Within PBEsol, SnSiO4 (P21, #4) (remark: doubtful: it includes the strain energy of another functional's geometry) is found to have a formation energy from the elements of -2.0 eV/atom.
Within SCAN, Cr3Ga (Pm-3n) (remark: doubtful: it includes the strain energy of another functional's geometry) is found to have a formation energy from the elements of 0.1 eV/atom. Measurements on Cr3Ga (Pm-3n) find a formation enthalpy of -0.122 eV per atom (give or take 0.019, by high-temperature direct synthesis calorimetry).
A neutral Al antisite on the Ga site (site 1 of 2) in GaAl2N3 (Cm, #8) (36-atom supercell) was studied in PBE, where its mean outward displacement of first-shell atoms from the defect site equals -0.054 Å and its largest displacement of a host atom equals 0.062 Å.
Within PBE, the (0001) facet of hexagonal close-packed technetium (film thickness 4.4 Å) is found to have a density of states within about 0.2 eV of the Fermi energy of 1.131 states/eV per atom.
In replacing Cd in zincblende cadmium selenide (1 of 16 replaced) was studied in RPBE (remark: doubtful), where its total magnetization of the cell equals 0.499 μB and its maximum atom-resolved spin moment equals 0.101 μB.
The (10-10) facet of zinc oxide (film thickness 8.4 Å) was studied in LDA+U (remark: doubtful: it includes the strain energy of another functional's geometry), where its surface energy equals 1.1 J/m^2.
Within HSE06+D3(BJ), the (110) surface of rock-salt SrTe (Fm-3m) (4.8 Å film) is found to have a conduction band minimum below the vacuum level of 2.2 eV. Experiment gives SrTe (Fm-3m) an electron affinity of 2.4 eV (temperature dependence of conductivity and thermionic emission).
NiFe (Cmmm) was studied in PBE, where its formation energy from the elements equals 0.0 eV/atom.
Within LDA, a neutral P vacancy (site 1 of 7) in GaAl6P7 (Cm) (42-atom cell, from the pure elements) (remark: doubtful: it includes the strain energy of another functional's geometry) is found to have an E_form of 4.4 eV.
The (110) facet of palladium (film thickness 5.6 Å) was studied in PBE, where its computed energy band gap equals 0.0 eV. When bulk Pd (Fm-3m) is measured, the band gap is 0 eV (a metal, no gap).
A neutral Nb-site vacancy in NbMoRu6 (P4/mmm, #123) (referenced to the elemental phases, 32 atoms per supercell, biaxial ε_∥ = +2% in (001)) was studied in LDA (remark: doubtful: it includes the strain energy of another functional's geometry), where its E_form equals 5.3 eV.
Within LDA, In2GaSe3 (Cm, #8) (remark: doubtful: it includes the strain energy of another functional's geometry) is found to have a formation energy from the elements of -0.5 eV/atom.